1T-titanium(IV) sulfide in No. 164 was studied in r2SCAN+rVV10, where its lattice constant a equals 3.410 Å and its lattice constant c equals 5.741 Å. In the lab, it shows a = 3.411 Å (powder X-ray diffraction).
Within DFT (r2SCAN), a Sn-on-In substitution (SnIn) in InLuO3 in No. 62 (1 in every 8 substituted) is found to have a lattice constant a of 5.731 Å, a lattice constant b of 8.191 Å, a lattice constant c of 5.416 Å, a mean distance from the doped site to its 6 nearest neighbours of 2.110 Å and a change in volume per atom of 0.862 %.
A Sb-on-S substitution (SbS) (site 2 of 3) in a sheet of ordered SnS1.5Te0.5 (1 in every 18 substituted) was studied in DFT (PBEsol) (remark: doubtful), where its work function equals 5.51 eV.
A neutral missing Ga atom (VGa) (site 3 of 3) in Al3Ga3N5P in No. 8 (supercell size: 36 atoms) was studied in r2SCAN+SOC, where its calculated widest gap near the Fermi level equals 1.062 eV and its calculated gap between filled and empty levels equals 0.000 eV.